Calculated properties

PET-OMat-S (machine-learned potential) predicts that AlAu5P (space group P4/mmm) has a ΔH_f of -0.02 eV atom⁻¹. MS2 gives Co1 Pd2 Sc1 (space group P4/mmm) a ΔH_f of -0.66 eV atom⁻¹. BEEF-vdW gives BaPdNiAl5 (space group Imm2) a ΔH_f of -0.51 eV atom⁻¹. DFT-HSE06 predicts that Ag3Al5 (space group Pmmm) (remark: doubtful: it includes the strain energy of another functional's geometry) has a ΔH_f of 0.04 eV atom⁻¹. MACE-MPA-0 (machine-learned potential) predicts that C₈H₈BrNS₂ (space group P2₁) (remark: doubtful: it includes the strain energy of another functional's geometry) has a ΔH_f of -0.12 eV atom⁻¹. DFT-PBEsol predicts that Ti2Mn3Al (space group Cmmm) has a ΔH_f of -0.29 eV atom⁻¹. RPA@r2SCAN gives Ge1 Ir1 Mn1 Zr1 (space group F4̄3m) a ΔH_f of -0.44 eV atom⁻¹. MACE-MPA-0 (machine-learned potential) gives manganese(II) nitride (space group I4/mmm) a ΔH_f of -0.28 eV atom⁻¹. Measurements on Mn3N2 (I4/mmm) find a formation enthalpy of -194 kJ/mol (give or take 0.016, for the composition Mn₃N₁.₉₅, by oxide melt solution calorimetry). DFT-r2SCAN gives Al1 C2 Ge1 Mo4 (space group P6̄m2) a ΔH_f of -0.14 eV atom⁻¹. PET-OMAD-S (machine-learned potential) predicts that Bi1 S4 Tl2 Y1 (space group Imma) has a ΔH_f of -0.87 eV atom⁻¹. DFT-r2SCAN gives Mg1 Pb5 Se3 Te3 (space group P3m1) a ΔH_f of -0.67 eV atom⁻¹. LAK gives Nb2MoN3 (space group I4/mmm) (remark: doubtful: it includes the strain energy of another functional's geometry) a ΔH_f of -0.70 eV atom⁻¹.